Computed values

Compound	Space group	Case	Method	Remark	Result	experiment
rhombohedral B4PAs2Sb	R3m	(11-20) face, slab thickness = 3.4 Å	r2SCAN	-	theoretical smallest direct gap 1.712 eV	-
SnPtO4	Cmmm	(100) surface, 13.1 Å film	HSE06	-	electron affinity 6.72 eV	-
Cu3Au-type TiIr3	-	Rh_Ti defect, 1 out of 8	PBEsol	-	substitution energy 3.23 eV	-
Na3HgF6	R3	Au substituting for Hg, 1 in 4	HSE06	doubtful: the average over energy may be far from the value at the Fermi level itself, and can even change the other way	density of states within about 0.4 eV of the Fermi level 0.335 states/eV per atom	-
trigonal MgZn7S5Se3	P3m1	neutral Vac_Zn defect (site 3 of 7), 48-atom cell, chemical potentials of the pure elements	LDA	doubtful: it includes the strain energy of another functional's geometry	formation energy 4.13 eV	-
HfNb3WC5	R3m	neutral C vacancy (site 4 of 5), 40-atom cell, from the pure elements	r²SCAN+SOC	-	formation energy -0.28 eV	-
In6AsSb5	P4mm	neutral As-on-Sb antisite (site 2 of 5), 24-atom cell, from the pure elements	HSE06	doubtful: it includes the strain energy of another functional's geometry	formation energy 0.05 eV	-
BaCu2In	P63/mmc	-	r2SCAN	-	formation energy -0.21 eV/atom	-
CoIn2	-	film with its surfaces parallel to the (101) planes, thickness of about 8 Å, with substitution of the outermost Co by Fe	HSE06	doubtful: the cells may be in different spin or electronic states, so their differences needn't come from the stated change	density of states within about 0.2 eV of the Fermi level 0.308 states/eV per atom	-
orthorhombic ZnCd4S3Se2	Immm	-	MACE-MPA-0 (machine-learned potential)	-	highest zone-centre vibration of the computed cell 234.5 cm⁻¹	-
tetragonal PtCu2Al	I-4m2	(100) face, slab thickness = 5.6 Å	HISS	doubtful: it includes the strain energy of another functional's geometry	surface energy 1.66 J/m2	-
FePt2	-	film with its surfaces parallel to the (10-10) planes, thickness of about 13 Å, with substitution of the outermost Fe by Cr	HISS	doubtful	work function 4.97 eV	-
Pd7Cu5	-	film with its surfaces parallel to the (100) planes, t_film ≈ 7 Å, surface ∥ parent {10-10}_hex, Zn replacing the outermost Cu	PBEsol	-	density of states within about 0.2 eV of the Fermi level 1.165 states/eV per atom	-
Ti6PtAu	Pm-3	Cu substituting for Au, 1 in 4	optB88-vdW	-	density of states within about 0.4 eV of the Fermi level 1.221 states/eV per atom	-
hexagonal LaH3O3	P63/m	(0001) surface, 9.5 Å film	PBEsol	-	electron affinity 1.62 eV	-
orthorhombic FeB	Cmcm	-	mTASK	-	density of states within about 0.4 eV of the Fermi level 0.400 states/eV per atom; spin polarisation near the Fermi level -38.52 %; largest spin moment on one atom 2.311 μB	FeB (Pnma): ordered moment = 1.1 μB (for Fe, 4 K, magnetisation)
tetragonal MnFe2Ni2	P4/mmm	(110) face, slab thickness = 6.9 Å	r2SCAN	-	surface energy 2.14 J/m2	-
tetragonal Hf2TiRh3	P4/mmm	-	HSE06	-	theoretical band gap 0.00 eV	-
In4NP2As	Cm	(010) surface, 10.1 Å film	HSE06	-	electron affinity 4.32 eV	-
Sr2Ca2MgCdP4	Cm	-	PBEsol	-	electron effective mass 0.35 m_e	-
huntite-type TbAl3B4O12	-	Cl_O defect (site 1 of 3), 1 out of 24	PBEsol	-	lattice constant a 9.493 Å; lattice constant c 7.332 Å; mean distance from the doped site to its nearest neighbour 1.836 Å; change in volume per atom 4.573 %	-
tetragonal NbPd7	I4/mmm	(100) face, slab thickness = 9.8 Å	PET-MAD-S 1.6 (machine-learned potential)	-	surface energy 1.94 J/m2	-
monoclinic Mg3Cu8Zn	Cm	Ag_Cu defect (site 3 of 4), 1 out of 24	PBEsol	-	substitution energy 0.29 eV	-
orthorhombic Ga3NAsSb	Imm2	(010) face, slab thickness = 5.9 Å	r2SCAN	doubtful	work function 4.34 eV	-
orthorhombic BaTeS3	Pnma	-	r2SCAN	-	lattice constant a 7.555 Å; lattice constant b 6.965 Å; lattice constant c 11.06 Å	-
hexagonal SrPd6Sb4	P-6m2	Y_Sr defect, 1 out of 6	r2SCAN	-	density of states within about 0.4 eV of the Fermi level 0.415 states/eV per atom	-
Zr2Ta3WC6	P-3m1	neutral O interstitial, 36-atom cell	r²SCAN+rVV10	-	density of states within about 0.4 eV of the Fermi level 0.293 states/eV per atom	-
tetragonal Au32Al15Ge	I4/mmm	-	HSE06	-	density of states within about 0.4 eV of the Fermi level 0.206 states/eV per atom	-
VRu	-	(110) film, about 8 Å thick, with Cu for the outermost Ru	LDA	-	work function 4.61 eV	-
tetragonal HfPdCu	P4/nmm	neutral H_i defect, calculated in a cell of 24 atoms	HSE06	-	density of states within about 0.4 eV of the Fermi level 0.228 states/eV per atom	-
monoclinic Na3VBr6	C2	(100) face, slab thickness = 6.7 Å	HSE06	-	largest spin moment on one atom 1.897 μB	-
rhombohedral TaNiSi	R-3m	(11-20) face, slab thickness = 3.9 Å	r²SCAN+rVV10	-	surface energy 2.34 J/m2	-